DFT results

| Crystal | Symmetry | Case | Theory | Remark | Result | experimental value |
|---|---|---|---|---|---|---|
| tungsten niobium silicide (WNbSi4) | C2/m, No. 12 | Ta_Nb defect, 1 out of 6 | r2SCAN | - | N(E) within ~0.4 eV of EF 0.251 states/eV per atom | - |
| hexagonal barium metatitanate | - | In_Ti defect (site 2 of 2), 1 out of 6 | LDA | doubtful: it includes the strain energy of another functional's geometry | energy of substitution 6.69 eV | - |
| MoPt2 intermetallic | Immm, No. 71 | (001) facet, t_film = 8.3 Å | PBEsol | - | electron work function 5.54 eV | - |
| Ca3PCl3 perovskite | - | - | PBE | - | length of lattice vector a 5.712 Å | a = 5.683 Å (Mg3NF3 type, powder, X-ray diffraction) |
| costibite cobalt sulfoantimonide | Pmn21, No. 31 | (100) facet, t_film = 9.0 Å | PBE | - | electron work function 4.81 eV | - |
| Sb4S3SeTe2 | - | free-standing 2D crystal | PW91 | doubtful | VBM depth below vacuum 5.06 eV | - |
| MnCoPdNi | Pmm2 | - | PBEsol | - | length of lattice vector a 2.636 Å; lattice constant b 3.558 Å; c 5.202 Å; density 9.496 g cm⁻³; average nearest-neighbor distance 2.461 Å; minimum nearest-neighbour distance 2.413 Å | - |
| rhombohedral chromic bromide | - | free-standing 2D crystal, N = 2 layers | LDA | - | calculated VBM–CBM gap 1.20 eV | bulk CrBr3 (R-3): optical gap = 1.68 eV (4.2 K, optical absorption) |
| stannic selenide | Fd-3m, No. 227 | - | PBE+D3(BJ) | - | longitudinal acoustic velocity (polycrystalline average) 3.384 km/s; S-wave velocity of the polycrystalline material 1.974 km/s; Debye temperature (elastic) 217.3 K | SnSe2 (1T, CdI2-type, P-3m1): Debye temperature = 180 K (powder, calorimetric, low-temperature heat capacity) |
| Ga2AlAs3 | Cm | under -1% of biaxial strain in the (001) plane | PBEsol | - | calculated max. energy gap near EF 0.911 eV; calculated highest occupied to lowest unoccupied eigenvalue gap 0.911 eV | - |
| InGaNAs | - | (11-20) slab, slab thickness of about 8 Å, surface indexed in the ordered cell | PBE+D3(BJ) | - | CBM depth below vacuum 4.56 eV | - |
| ordered Hf0.5Zr0.5O2 | I41/a, No. 88 | (110) facet, t_film = 3.6 Å | HSE06@PBE | - | calculated minimum direct band gap 5.651 eV | - |
| germanium(IV) selenide | P-3m1, No. 164 | free-standing 2D crystal, N = 2 layers | optB86b-vdW | - | cleaving energy 0.37 J/m2 | - |
| ordered Cd0.5Hg0.5Br2 | C2/m, No. 12 | free-standing 2D crystal, N = 2 layers | PBEsol+D3 | - | VBM depth below vacuum 6.97 eV | - |
| yttrium monoaluminate | R-3c, No. 167 | (11-20) facet, t_film = 10.5 Å | r2SCAN | - | CBM depth below vacuum 2.05 eV | - |
| GeSi5 | I-4m2 | neutral Ge interstitial, 30-atom cell, Ge-rich | PET-OMat-S (machine-learned potential) | - | defect formation enthalpy ΔHf 3.65 eV | - |